compound & symmetry & system & theory & result & experimental value \\
\hline
PtBi2 & P31m & - & DFT (PBE) & lattice parameter along the a axis 6.677 Å; c 6.315 Å; density 12.53 g/cc; average distance from each atom to its closest neighbor 2.823 Å; min. Pt–1NN distance 2.778 Å; maximum first-shell Pt–neighbour separation r_max 3.014 Å & a = 6.571, c = 6.159 Å (trigonal layered, single crystal); PtBi2 (pyrite, Pa-3): density 13.526 g/cm³ (298 K) \\
rhombohedral aluminum(III) oxide (Al2O3) & R-3, no. 148 & (0001) plane strained biaxially by -3% & GW (G0W0@PBE) & calculated energy gap 9.0 eV & unstrained Al2O3 (phase not stated): band gap 8.7 eV (approximate value) \\
monoclinic In3AgSn & Cm, no. 8 & - & DFT (PBEsol) & V/N 24 Å^3/atom & - \\
trigonal ScGe2SbTe5 & P3m1, no. 156 & - & r²SCAN0 & calculated energy gap 1.2 eV & - \\